DFT results

MgZnO2 [P3m1], (11-20) surface, 9.9 Å film by PBE0@PBE -> electron affinity 3.12 eV
ClCsO3(100) [#31], thickness t = 6.6 Å by DFT-r2SCAN -> electron affinity 0.61 eV
Bi2MnSe2Te2 [#160], 2D slab, 2-layer-thick film by vdW-DF (remark: doubtful) -> electron affinity 3.70 eV
boron nitride, point defect Ge_B in a sheet, 1/16 substitution by DFT-PBEsol (remark: doubtful) -> electron affinity 4.24 eV
B1 calcium selenide(001), thickness t = 14.7 Å by DFT (LDA) -> electron affinity 3.00 eV [expt.: CaSe (Fm-3m): electron affinity 2.32 eV (temperature dependence of conductivity and thermionic emission)]
rutile SnO2 [P42/mnm], (100) surface, 9.7 Å film by DFT-PBEsol -> electron affinity 6.61 eV [expt.: SnO2 (P42/mnm): electron affinity 4.9 eV]
rhombohedral molybdenum disulphide, 2D slab, 4-layer-thick film by HSE06@PBE (remark: doubtful) -> electron affinity 3.84 eV [expt.: MoS2 (P63/mmc): electron affinity 4 eV]
NaCl-type lithium hydride(110), thickness t = 5.6 Å by DFT-PBE -> electron affinity 0.93 eV
SnSSe, neutral Sn vacancy (next to 2 S and 4 Se) in a sheet, 27-atom cell by DFT-PBE (remark: doubtful) -> electron affinity 4.99 eV
ordered Cd0.5Hg0.5S0.5Se0.5(11-20) [#160], thickness t = 6.5 Å by DFT (LDA) -> electron affinity 4.82 eV
Hf3Se5S, sheet by optB86b-vdW -> electron affinity 5.64 eV
BaCl2 [P-62m], (10-10) surface, 20.8 Å film by DFT-PBE -> electron affinity 2.20 eV
SeTeW [#164], 2D slab, 4-layer-thick film by rSCAN -> electron affinity 3.47 eV
Sb2STe2 [R3m], sheet, 3 layers by PBE+D3(BJ) (remark: doubtful) -> electron affinity 3.94 eV
Ge3Si2C [Cm], (010) surface, 7.2 Å film by DFT-PBE -> electron affinity 4.70 eV
AgKTe(100) [#129], thickness t = 7.1 Å by PBE+D3(BJ) -> electron affinity 2.47 eV
PdPtS2(100) [#10], thickness t = 15.3 Å by HSEsol (remark: doubtful: the step to a band edge, which was taken from another method's bands, may not hold here) -> electron affinity 5.17 eV
C2Si(11-20) [#156], thickness t = 5.9 Å by SCAN -> electron affinity 4.69 eV
alpha-cristobalite silica(001) [#92], thickness t = 8.9 Å by DFT-PBE -> electron affinity 4.46 eV [expt.: SiO2 (amorphous): electron affinity 0.9 eV (300 K, approximate)]
rhombohedral tungsten disulfide, 2D slab, 2-layer-thick film by HSE03 (remark: doubtful) -> electron affinity 3.74 eV
Cl2Li5N(11-20) [#166], thickness t = 3.6 Å by DFT-r2SCAN -> electron affinity 1.65 eV
TlSe-type thallium indium disulfide(100), thickness t = 15.5 Å by DFT-r2SCAN -> electron affinity 4.72 eV
α-tin monosulfide [#62], 2D slab, 1 monolayer by rVV10 -> electron affinity 3.26 eV [expt.: SnS (Pnma): electron affinity 3.65 eV (single crystal, 300 K, XPS and IPES)]
zircon-type lutetium phosphate(110) [#141], thickness t = 4.8 Å by HSE06@PBE -> electron affinity 2.69 eV
ClI2Na3(11-20) [#164], thickness t = 6.6 Å by DFT-PBE -> electron affinity 2.46 eV
titanium orthosilicate(100) [#65], thickness t = 12.5 Å by DFT (LDA) -> electron affinity 6.79 eV
PbSSeSn(11-20) [#160], thickness t = 6.3 Å by DFT-PBEsol -> electron affinity 4.00 eV
PtS4Sn [#12], 2D slab, 1 monolayer by r2SCAN+D3(BJ) -> electron affinity 4.92 eV
disilicon dinitride oxide(110) [#36], thickness t = 9.4 Å by DFT-r2SCAN -> electron affinity 2.67 eV
14H-CdI2 [P3m1], sheet, 3 layers by PBEsol+D3(BJ) -> electron affinity 3.77 eV
ordered CdS0.75Se0.25(11-20) [#156], thickness t = 8.5 Å by DFT-PBE -> electron affinity 4.29 eV
AsGa2InP2(010) [#8], thickness t = 4.0 Å by HSE06@PBE -> electron affinity 3.36 eV